DFT results

r2SCAN run on ordered Ga₀.₃₇₅Al₀.₆₂₅As in Cm finished: calculated lowest direct bandgap = 1.493 eV
HSE06 run on SZn in P6₃mc, at 7.5 GPa finished: calculated lowest direct bandgap = 3.801 eV; vs experiment: SZn (β, zincblende, F-43m) at ambient pressure: band gap 3.84 eV
rev-vdW-DF2 run on CdSnO2 in Pmn21 (remark: doubtful: the gap is so narrow that the bands may be crossed or inverted) finished: calculated lowest direct bandgap = 0.423 eV
HSE06 run on CuMgRbS₂ in Cmme finished: calculated lowest direct bandgap = 3.556 eV
r2SCAN run on CsNbO₄Rb₂ in I4̄2m finished: calculated lowest direct bandgap = 4.030 eV
PBEsol run on O₆Pb₂SnTi in Pmm2, at the lattice parameters of Ba₂TiSnO₆ finished: calculated lowest direct bandgap = 2.070 eV
HSE06 run on CdPbSe₂ in Amm2 (remark: doubtful: the gap is so narrow that the bands may be crossed or inverted) finished: calculated lowest direct bandgap = 1.512 eV
PBEsol0 run on Pt₂Se₆Zr in C2/m, -1.2% (001) biaxial strain finished: calculated lowest direct bandgap = 1.796 eV
PBEsol run on BaCO₃ in R32 finished: calculated lowest direct bandgap = 4.227 eV
HSE03 run on AsBGaP in Pmm2 finished: calculated lowest direct bandgap = 0.926 eV
r2SCAN run on ordered Si₀.₅Sn₀.₅ in P3m1 finished: calculated lowest direct bandgap = 0.623 eV
r2SCAN+D3(BJ) run on Se₃Zr in Cmcm, -1% (010) biaxial strain finished: calculated lowest direct bandgap = 0.738 eV
DD-r2SCANH run on Br₃I₃Rb₂Zr in R3̄m, at 2 GPa finished: calculated lowest direct bandgap = 3.372 eV
TPSSh run on LaNaO₈SSe in P3m1 finished: calculated lowest direct bandgap = 5.263 eV
DD-r2SCANH run on ordered Ba₀.₂₅Sr₀.₇₅O₂ in Pmm2, +2.25% shear, axes [001] and [100] finished: calculated lowest direct bandgap = 6.478 eV, median of the energy distribution of optical transitions = 13.61 eV
B1WC run on CSe₂ in Pnma, at 4 GPa finished: calculated lowest direct bandgap = 2.299 eV
r2SCAN+D3(BJ) run on Ga₂SeSi in I4̄2d finished: calculated lowest direct bandgap = 1.448 eV
MS-PBEl run on C₄H₉Cl₂F₃O₃PSeSb in P2₁/c finished: calculated lowest direct bandgap = 3.661 eV
r2SCAN run on BeLi₂Se₄Sn in I4̄, at 1.5 GPa finished: calculated lowest direct bandgap = 2.388 eV
r2SCAN run on ordered In₀.₄Ga₀.₂Al₀.₄P in I4̄m2 finished: calculated lowest direct bandgap = 1.843 eV
HSE06 run on In₂O₃ in C2/m finished: calculated lowest direct bandgap = 2.181 eV; vs experiment: In2O3 (cubic bixbyite, Ia-3): band gap 2.7 eV (single crystal, photoemission)
CAM-B3LYP run on BaYSe2F in P4/mmm finished: calculated lowest direct bandgap = 5.474 eV
rVV10 run on C7H3IN4 in P21, at 1.5 GPa finished: calculated lowest direct bandgap = 2.335 eV
HSE06 run on Mg2LaSbO6 in R3 finished: calculated lowest direct bandgap = 5.236 eV